rhombohedral ordered AlP0.5As0.5 (11-20) surface (space group R3m), film 7.9 angstroms in thickness; RPBE (remark: doubtful: it includes the strain energy of another functional's geometry); specific surface energy: 0.66 J/m^2
trigonal Au4CuAgSn6 (space group P3m1); RPBE (remark: doubtful: it includes the strain energy of another functional's geometry); energy of mixing ΔE_mix (reference states: Au2CuSn3 and Au2AgSn3, both in space group P-6m2): 0.716 meV/atom
rhombohedral ZrNb3C4 (space group R-3m); rVV10; mean density of states in a window of roughly ±0.4 eV centred on EF: 0.341 states/eV per atom
trigonal ordered Sc0.5In0.5N (11-20) surface (space group P3m1), film 7.1 angstroms in thickness; B3LYP+D3(BJ)-ATM; E_vac − E_CBM: 2.69 eV
monoclinic molybdenum diphosphide (100) surface (space group C2/m), film 14.7 angstroms in thickness; PBEsol; specific surface energy: 1.73 J/m^2
Al2O3 (space group R3m), (11-20) surface, 6.0 Å film; PBEsol; VBM depth below vacuum: 6.72 eV
trigonal NbW3S4Se4 (space group P3m1); GFN1-xTB (tight binding); mean density of states in a window of roughly ±0.4 eV centred on EF: 0.294 states/eV per atom
cubic ordered Zn0.75Cd0.25Te (space group P-43m); PET-OMAD-S (machine-learned potential); enthalpy of formation: -0.39 eV/atom
tetragonal lanthanum oxyiodide (space group P4/nmm); PBE+D3(BJ); lattice parameter along the a axis: 4.139 Å; unit-cell parameter c: 8.984 Å [observed: a = 4.144, c = 9.126 Å]
LaCuSbO (space group P4/nmm); r²SCAN; mean density of states in a window of roughly ±0.2 eV centred on EF: 0.302 states/eV per atom
Ni2SiO4 (space group Fd-3m); PBEsol; ρ: 5.384 g/cm3; average nearest-neighbor distance: 1.774 Å; lattice parameter along the a axis: 8.025 Å; mean bond length at the Si site for 4-fold coordination: 1.664 Å [observed: density 5.348 g/cm³ (γ (spinel), 296 K, X-ray diffraction), a = 8.044 Å (single crystal, 296 K, single-crystal X-ray diffraction at 23 C)]
vacancy-ordered double perovskite cesium hexabromoplatinate (110) surface (space group Fm-3m), film 3.8 angstroms in thickness; PBE0@PBE; computed Eg^dir: 3.741 eV [observed: bulk Cs2PtBr6 (Fm-3m): optical gap 1.88 eV (powder)]
monoclinic ordered FeGe0.5Si0.5 (001) surface (space group P21), film 4.6 angstroms in thickness; SevenNet-0 (machine-learned potential); specific surface energy: 1.28 J/m^2
InGa3Sb3As (space group Amm2); PBE+D3(BJ); computed bandgap: 0.00 eV
trigonal CoNiSbI (11-20) surface (space group P3m1), film 3.9 angstroms in thickness; PBEsol; specific surface energy: 0.42 J/m^2
AlN (space group F-43m); HSE06@PBE; computed bandgap: 4.63 eV [observed: band gap 5.34 eV (zincblende)]
tetragonal barium titanate; PBEsol; direction-averaged optical dielectric constant: 6.201; long-wavelength index of refraction (isotropic average): 2.490 [observed: electronic permittivity 5.76 (approximate, square of visible refractive index 2.4), refractive index 2.3 (tetragonal, mean index)]
vacancy-ordered double perovskite rubidium hexachloropalladate; PBEsol (remark: doubtful); static dielectric constant ε0: 6.8
rhombohedral GeBi2Te4 (space group R-3m), two-dimensional (2D) nanosheet, 1L; HSE03; computed bandgap: 1.27 eV [observed: bulk GeBi2Te4 (R-3m): band gap 0.2 eV]
AgInSn (space group P3m1), (11-20) surface, 3.5 Å film; r2SCAN+D3(BJ) (remark: doubtful: it includes the strain energy of another functional's geometry); specific surface energy: 0.71 J/m^2
AuAg3, film, in (0001) orientation,, thickness ≈ 7 Å, Cu substituted for the outermost Ag; PBE; average nearest-neighbor distance: 2.734 Å; separation of the outermost nuclei along the surface normal: 4.625 Å
tetragonal ordered Hf0.5Zr0.5O2 (space group P-421m); HSE06@PBE; computed bandgap: 5.70 eV
tetragonal SrCaZrRuO6 (space group I-4); PBE (remark: doubtful: it includes the strain energy of another functional's geometry); enthalpy of formation: -2.54 eV/atom
trigonal SnPtS2Se2 (space group P3m1), neutral O interstitial defect, 24-atom simulation cell; HSE06; computed width of the largest electronic gap close to EF: 1.078 eV; computed energy separation between the highest filled and lowest empty states: 1.078 eV
hexagonal chromium nitride (11-20) surface (space group P-6m2), film 8.0 angstroms in thickness; r2SCAN+rVV10; mean density of states in a window of roughly ±0.2 eV centred on EF: 0.292 states/eV per atom; spin polarization P close to the Fermi level: 58.56 %; largest local magnetic moment (spin contribution): 2.317 Bohr magnetons
GaP, (110) film, about 8 Å thick; SCAN; VBM depth below vacuum: 5.64 eV
monoclinic AlInGa2O6 (space group Cm); PBEsol+D3(BJ) (remark: doubtful: it includes the strain energy of another functional's geometry); enthalpy of formation: -2.03 eV/atom
trigonal Ge2P2Te (space group P-3m1), two-dimensional (2D) nanosheet, 1L; PBE+D3(BJ); WF: 4.87 eV
B19 TiAu martensite (110) surface, film 4.9 angstroms in thickness; PBEsol; average nearest-neighbor distance: 2.613 Å; distance between the top and bottom atomic planes of the slab: 3.261 Å; minimum atomic pair distance r_min: 2.583 Å
tetragonal ordered Hf0.5Ti0.5C (space group P4/mmm), neutral Ti vacancy defect, 32-atom simulation cell; r²SCAN; mean radial shift ⟨Δr⟩ of the defect's first neighbours (negative if inward): 0.136 Å; maximum change in position of a host atom: 0.153 Å
trigonal AlBN2 (11-20) surface (space group P3m1), film 8.6 angstroms in thickness; r2SCAN+rVV10; E_vac − E_CBM: 2.25 eV
rhombohedral In5P2AsSb2 (11-20) surface (space group R3m), film 4.4 angstroms in thickness; r2SCAN+rVV10 (remark: doubtful: it includes the strain energy of another functional's geometry); specific surface energy: 0.50 J/m^2